Computed values

DFT-PBEsol gives LiBi2NbO6 (Pm) ((010) plane strained biaxially by +2%) a lattice parameter along the a axis of 5.495 Å, a unit cell dimension b of 3.680 Å, a length of lattice vector c of 8.203 Å, a calculated density of 6.200 g/cm^3, an average distance from each atom to its closest neighbor of 2.023 Å and a shortest Li–neighbor distance in the first coordination shell of 1.960 Å.

GFN1-xTB (tight binding) predicts that gallium phosphide (GaP) (R-3m) has a cell volume per atom of 23.6 A^3/atom. Measurements on GaP (F-43m) find a volume of 20.24 Å³/atom (diffraction).